Calculated properties

compound; space group; case; functional; remark; result; measured
Cs2HfClBr5; I4mm; -; LAK; doubtful: it includes the strain energy of another functional's geometry; E_form -2.15 eV per atom; -
C2HgN2Se2; P21/c; -; r²SCAN+D3(BJ)-ATM; -; me* 1.08 m_e; -
Hf2TlC MAX phase; -; +3% [0001] uniaxial strain; r2SCAN; -; "DOS near EF (about ±0.2 eV) 0.225 states/eV per atom; energy relative to the unstrained structure 10.47 meV per atom; σ_uniaxial (tensile > 0) 6.368 GPa"; -
Ga4N3P; Amm2; -; r2SCAN; -; bulk modulus B0 148 GPa; -
tetragonal Mn2Zr2CSi2; No. 139; -; HSEsol; doubtful; "elastic modulus C44 66.16 GPa; νH 0.175; polycrystalline longitudinal elastic wave velocity vl 6.575 km s⁻¹; vt (polycrystal) 4.126 km s⁻¹; θD from the mean sound velocity 548.6 K"; -
orthorhombic Ba3SiSe; No. 74; -; PBEsol; -; theoretical band gap Eg 0.16 eV; -
tetragonal K2BaPtO4; No. 119; -; r2SCAN; -; "lattice parameter along the a axis 6.300 Å; length of lattice vector c 6.998 Å; theoretical density 5.675 g/cm^3; average nearest-neighbor distance ⟨dNN⟩ 2.233 Å; smallest first-neighbour distance of potassium 2.526 Å; d_max from K to its first coordination shell 2.848 Å"; -
layered perovskite Sr2TiO4; -; -; r2SCAN; -; volume per atom 13.7 Å³ per atom; volume = 13.58 Å³/atom (diffraction)
monoclinic MgSc2Se2Te2; No. 5; -; PBEsol; -; E_form -1.07 eV per atom; -
monoclinic PbSi4O9; No. 5; -; r2SCAN; -; θD from the mean sound velocity 598.8 K; -
tetragonal LaRhIn4Si2; No. 123; -; PBEsol; -; "elastic modulus C33 126.9 GPa; elastic modulus C44 43.85 GPa; νH 0.346; polycrystalline longitudinal elastic wave velocity vl 4.131 km s⁻¹; vt (polycrystal) 2.005 km s⁻¹; θD from the mean sound velocity 240.6 K"; -
Ca2LuCo7P3; I-4m2; -; HSE06; doubtful: the cell isn't fully relaxed; E_form -0.55 eV per atom; -